First-principles data

löllingite-type ruthenium diarsenide by PBEsol → calculated Eg^dir 0.803 eV
ordered Ga0.25Al0.75N (P3m1, no. 156) by GW (G0W0 from PBEsol) → calculated Eg^dir 4.838 eV [measured: Ga0.25Al0.75N (alloy, P63mc): band gap 5.2 eV (film, doped, 295 K, photoluminescence)]
HfNiGe (F-43m, no. 216) by HSE06 → calculated Eg^dir 1.706 eV
macedonite (lead titanate), external pressure of 5 GPa by HSE06 → calculated Eg^dir 3.002 eV
cubic zinc sulfide, uniaxial [111] strain of -0.75% by GLLB-SC → calculated Eg^dir 3.732 eV [measured: unstrained ZnS (sphalerite, F-43m): band gap 3.6 eV (at Γ)]
Ga2PAs (P-4m2) by HSE06@PBE → calculated Eg^dir 1.963 eV [measured: GaP0.5As0.5 (alloy, F-43m): smallest direct gap 2.04 eV (polycrystal, 1e+17 carriers per cm³, 300 K, electroreflectance)]
AlSb (F-43m) by SCAN → calculated Eg^dir 1.836 eV [measured: smallest direct gap 2.3 eV (zincblende, 295 K, critical point E0, electroreflectance)]
PbAs2O6 (P-31m, no. 162) by HSE03 → calculated Eg^dir 3.732 eV